[r2SCAN+rVV10] SrHfSb2 in R-3m: B0 = 59 GPa
[r²SCAN] quadruple perovskite SmCu3Mn4O12, (110) slab: r²SCAN adsorption energy of O = 1.713 eV, *OOH adsorption energy ΔE from r2SCAN = 2.88 eV, ΔE(O*) − ΔE(OOH*) computed with r2SCAN = -1.17 eV
[r²SCAN] Ti2Si3 in Pmmn, (112) slab: surface energy per unit area = 1.63 J/m2
[r²SCAN] LiSr2Ga7 in P-4m2, (111) slab: surface energy per unit area = 0.83 J/m2
[r²SCAN] Cu24Ti4OsMo3Se32 in I-42m (remark: the magnetic order is undecided): maximum local magnetic moment = 0.72 Bohr magnetons, magnetic polarization J = 0.00 T, abs((N_↑ − N_↓)/(N_↑ + N_↓)) at EF = 0.00 %, energy of the lowest non-ferromagnetic order relative to the ferromagnetic state = -2 meV per magnetic atom
[r²SCAN] LiZn2Ga in Pmmn: calculated density = 5.95 g/cm3, E_hull (compound itself excluded from the hull) = 38 meV atom⁻¹, E_coh per atom = 2.01 eV/atom, DOS(EF) = 0.22 per eV per atom
[r²SCAN] Hf2ZrN4 in C2/m, (001) slab: surface energy per unit area = 1.42 J/m2
[HSE] Gd3MgO in Pm-3m: computed band-gap energy = 0.00 eV
[r²SCAN] La3Pt4In4 in Immm: rigidity modulus = 21 GPa, elastic modulus = 59 GPa
[HSE] Fe2Ga2S5 in P-3m1: computed minimum direct band gap = 2.08 eV
[r2SCAN+rVV10, against HSE06's band edges] ZnIn4P4S in R3m, Pd-for-In substitution (Pd_In): donor CTL below the CB minimum = 1.26 eV, EA − EV = 0.71 eV, depth of the defect's deepest level from the nearer band edge = 0.66 eV
[the study of a defect (r2SCAN, along one configuration coordinate)] brownmillerite-type Sr2In2O5, N-for-O substitution (N_O): full width at half maximum of the defect emission at 300 K = 0.54 eV, defect electron-phonon coupling strength (Huang-Rhys S) = 20.6
[r²SCAN] hexagonal VSi2: formation energy of the most stable exchange antisite pair = 4.19 eV
[r²SCAN] Ta5Ru6Rh in Immm: V/N = 15.4 A^3/atom
[r²SCAN] Ti2CO in I41/amd: net magnetization = 0.00 μB/atom
[r2SCAN+U] Ruddlesden-Popper SrNdCoO4 in I4mm: calculated density = 6.79 g/cm3, E_hull (compound itself excluded from the hull) = -17 meV atom⁻¹
[r²SCAN] LiBi3Si2O9 in P21/c: calculated density = 6.30 g/cm3, E_hull (compound itself excluded from the hull) = 71 meV atom⁻¹, E_coh per atom = 4.96 eV/atom
[r²SCAN] Y2Pt3Cu in R-3m, (10-14) surface: workfunction = 3.32 eV
[PBE0] Ba15SrO4F24 in Cm: computed band-gap energy = 5.78 eV
[GGA-PBEsol] MnNi4 in I4/m: maximum local magnetic moment = 2.61 Bohr magnetons, magnetic polarization J = 0.00 T, abs((N_↑ − N_↓)/(N_↑ + N_↓)) at EF = 0.00 %, energy of the lowest non-ferromagnetic order relative to the ferromagnetic state = -73 meV per magnetic atom; vs experimental value: Ni0.8Mn0.2 (alloy): ordered moment = 0.98 μB (for Mn, 96 K, in 20 kOe field, neutron diffuse scattering), saturation moment per atom = 0.43 μB (96 K, at elevated temperature, not extrapolated to 0 K, magnetization)
[r²SCAN] La27Ir17Si in P1 (remark: the magnetic order is undecided): net magnetization = 0.03 μB/atom
[r2SCAN+rVV10] Sc3In6Zr6CTe18 in Cm, no spin: V/N = 30.4 A^3/atom
[r2SCAN+U] hexagonal Cs2NaFeF6 in R-3m: V/N = 17.2 A^3/atom; vs experimental value: volume = 17.39 Å³/atom (diffraction)
[r²SCAN] Al7VW12O48 in P1: maximum local magnetic moment = 1.45 Bohr magnetons, magnetic polarization J = 0.00 T, energy of the lowest non-ferromagnetic order relative to the ferromagnetic state = -2 meV per magnetic atom